{"compound": "AuKS", "space_group": "Pnma, #62", "method": "PET-MAD-S 1.6 (machine-learned potential)", "average volume per atom [Å^3/atom]": 31, "observed": "AuKS (Cmcm): volume 26.89 Å³/atom (diffraction)"}
{"compound": "LuNbO4", "space_group": "Pban", "method": "SevenNet-0 (machine-learned potential)", "remark": "without LO-TO splitting", "top zone-centre optical mode [1/cm]": 745}
{"compound": "HfTe", "space_group": "P6̄m2, #187", "system": "pressurized to 2 GPa", "method": "LAK", "average volume per atom [Å^3/atom]": 24}
{"compound": "W₂ZrS₂Se₄", "space_group": "C2, #5", "method": "hybrid DFT (HSE06)", "theoretical electronic band gap [eV]": 0.0}